Simulation summary

trigonal AgSbSe₂ in P3m1, at 4 GPa / DFT-r2SCAN / cell volume per atom: 27.7 Å³ per atom
trigonal ZrTa in P-3m1 / EAM (force field) (remark: doubtful: it relaxed to a cell whose proportions differ from the given one's by over 8%) / cell volume per atom: 20.6 Å³ per atom
CoPt2Ni in Pmmm / optB88-vdW / cell volume per atom: 13.5 Å³ per atom
wurtzite ZnO in P63mc / DFT-PBE / cell volume per atom: 12.3 Å³ per atom [observed: volume = 11.90 Å³/atom (293 K, diffraction)]
1T-SnS₂ / rVV10 / cell volume per atom: 23.6 Å³ per atom
trigonal Cd₄Hg₂SeS₅ in P3m1, +3% biaxial strain in the (11-20) plane / PET-OMAD-S+D3(BJ) (machine-learned potential) / cell volume per atom: 25.4 Å³ per atom
PdSn4 in Ccce / SevenNet-l3i5 (machine-learned potential) / cell volume per atom: 24.8 Å³ per atom [observed: volume = 23.55 Å³/atom (diffraction)]
orthorhombic Fe₄Ni₃ in Immm, -3.6% biaxial strain in the (001) plane / DFT-PBEsol / cell volume per atom: 10.4 Å³ per atom